Crystal	Symmetry	System	Theory	Remark	Result	experiment
Sr2HfZrO6 (100) surface	I4/m, no. 87	11.5 Å film	HSE06 hybrid DFT	-	EA 1.6 eV	-
Zr3WCoRuSi3	Pm, no. 6	-	WC	-	calculated Eg 0.0 eV	-
α-PbO2-type SnO2 (001) surface	Pbcn, no. 60	10.5 Å film	DFT (PBEsol)	-	ionisation energy 7.3 eV	SnO2 (rutile, P42/mnm): ionisation energy 8.5 eV
CaGa2P2 (11-20) surface	P6_3/mmc, no. 194	7.7 Å film	DFT (PBEsol)	-	EA 3.6 eV	-
TiPtGe2	Pmn21	(100) surface, 7.4 Å film	DFT (PBEsol)	-	work function Φ 4.5 eV	-
MoB4	Immm, no. 71	-	DFT (PBEsol)	-	electronic density of states near the Fermi level (within about 0.2 eV) 0.080 states/eV per atom; Hill-averaged shear modulus GH 252.8 GPa; modulus of elasticity (Hill average) 588.4 GPa	-
CdGeN2	P3m1, no. 156	-	DFT (PBEsol)	-	unit cell dimension a 3.275 Å; length of lattice vector c 5.775 Å	-
InBr3	C2/m, no. 12	-	r2SCAN+D3(BJ)	-	unit cell dimension a 6.751 Å; unit-cell parameter b 11.68 Å; length of lattice vector c 6.718 Å; ρ 4.703 g/cm3; mean nearest-neighbour (NN) spacing 2.692 Å; conventional unit cell angle β 109.1 °	a = 6.646, b = 11.641, c = 6.633 Å (diffraction, on the paper's own axes), density 4.74 g/cm³ (monoclinic)
alpha-SnO	P4/nmm	sheet, 2 layers	DFT-LDA	-	ionisation energy 4.6 eV	SnO (P4/nmm): ionisation energy 4.65 eV (film, p-type, measured in air, photoelectron spectroscopy in air)
TaWO4 (100) surface	Cmmm, no. 65	7.0 Å film	DFT (PBEsol)	-	mean nearest-neighbour (NN) spacing 1.958 Å; slab thickness between the outermost nuclei 6.843 Å; separation of the closest pair of atoms 1.896 Å	-
GeSi3O8	P2/m, no. 10	neutral O_i, 48-atom cell, from the pure elements	DFT-LDA	doubtful: it includes the strain energy of another functional's geometry	defect formation energy 3.2 eV	-
GaAlP2	R3m, no. 160	neutral V_Ga, 28-atom cell	r2SCAN meta-GGA	-	total spin magnetic moment of the cell 3 μB; largest atomic spin magnetic moment 0.277 μB	-
PbGeO4	-	film with its surfaces parallel to the (010) planes, about 10 Å thick ({110} on the underlying tetragonal axes), with S for the outermost O	rev-vdW-DF2	-	work function Φ 6.1 eV	-
fluorite-type PtIn2 (111) surface	-	14.9 Å film	revPBE	doubtful: it includes the strain energy of another functional's geometry	surface energy 0.6 J/m²	-
MoVS4	P-6m2, no. 187	Al_V, 1 in 4	r2SCAN+D3(BJ)	-	energy of substitution 2.4 eV	-
KNaH2 (110) surface	P4/mmm, no. 123	10.3 Å film	optB88-vdW	-	EA 0.9 eV	-
thenardite (Na2SO4)	Fddd	(010) surface, 9.8 Å film	rSCAN	-	ionisation energy 7.0 eV	-
Ni (111) surface	Fm-3m, no. 225	16.2 Å film	EAM (force field)	-	surface energy 1.4 J/m²	Ni (Fm-3m): mean surface energy 1.9 J/m²
Be3CdS2Te2	R3m	neutral Te vacancy (site 2 of 2), 32-atom cell, from the pure elements	WC	doubtful: it includes the strain energy of another functional's geometry	defect formation energy 4.7 eV	-
CdBiS2Br	C2/m	-	DFT (PBE)	-	unit cell dimension a 13.25 Å; unit-cell parameter b 4.064 Å; length of lattice vector c 9.700 Å	a = 12.977 Å (293.15 K, X-ray diffraction, on the paper's own axes)
Hf2InC MAX phase	-	Ag_In, 1 in 8	DFT (PBEsol)	-	unit cell dimension a 3.276 Å; length of lattice vector c 14.73 Å; average distance from the impurity site to the 12 nearest atoms 3.184 Å; atomic volume change ΔΩ/Ω0 -0.423 %	-
Ge3Si5	Pmm2, no. 25	P_Ge (site 2 of 2), under +1.5% of biaxial strain in the (001) plane, 1 in 12	DFT (PBEsol)	-	energy of substitution 0.3 eV	-
GeSi5N8	Pm, no. 6	O_N (site 1 of 8), 1 in 24	SevenNet-0+D3(BJ) (machine-learned potential)	-	energy of substitution -1.6 eV	-
Ba3P4	Cc	neutral Ba vacancy (site 2 of 2), 28-atom cell, P-rich	DFT (PBE)	-	defect formation energy 1.5 eV	-